Calculated properties

[PBEsol] cubic boron monoarsenide (F-43m, No. 216), biaxial ε∥ = +1.5%, (001) plane (remark: without LO-TO splitting): highest optical phonon frequency at Γ = 677 1/cm [experiment: unstrained BAs (zinc blende, F-43m): highest zone-centre phonon = 697.7 cm⁻¹ (single crystal, Raman spectroscopy)]
[PBEsol] scandium aluminum nitride (ScAlN2) (P-4m2, No. 115), biaxial ε∥ = -0.8%, (001) plane (remark: without LO-TO splitting): highest optical phonon frequency at Γ = 666 1/cm
[MACE-MPA-0 (machine-learned potential)] NaRhO2 (R-3m), on the lattice of CuRhO2 (remark: without LO-TO splitting): highest optical phonon frequency at Γ = 739 1/cm
[PBEsol] β-trilithium antimonide, [111] axis strained uniaxially by +1% (remark: without LO-TO splitting): highest optical phonon frequency at Γ = 344 1/cm
[PBEsol] lithium zirconium nitride (P-3m1, No. 164), [11-20] axis strained uniaxially by +2% (remark: without LO-TO splitting): highest optical phonon frequency at Γ = 620 1/cm
[EAM (force field)] Co-Cu-Al compound CoCu2Al (P4/mmm, No. 123) (remark: doubtful: it relaxed to a cell whose proportions differ from the given one's by over 8%; without LO-TO splitting): highest optical phonon frequency at Γ = 305 1/cm
[PBEsol] cadmium zinc selenide (CdZnSe2) (P-4m2, No. 115) (remark: without LO-TO splitting): highest optical phonon frequency at Γ = 203 1/cm
[PBEsol] breithauptite (nickel monoantimonide) (P63/mmc, No. 194), at 10 GPa (remark: without LO-TO splitting): highest optical phonon frequency at Γ = 309 1/cm
[PBE] rock-salt lithium fluoride (remark: without LO-TO splitting): highest optical phonon frequency at Γ = 271 1/cm [experiment: highest zone-centre phonon = 305.2 cm⁻¹]
[PBEsol] fluorite-type platinum dialuminide, at 3 GPa (remark: without LO-TO splitting): highest optical phonon frequency at Γ = 309 1/cm
[MACE-MPA-0 (machine-learned potential)] hexagonal niobium diboride (remark: without LO-TO splitting): highest optical phonon frequency at Γ = 758 1/cm
[PBEsol] zirconium platinum germanide (ZrPtGe) (F-43m, No. 216), at 6 GPa (remark: without LO-TO splitting): highest optical phonon frequency at Γ = 227 1/cm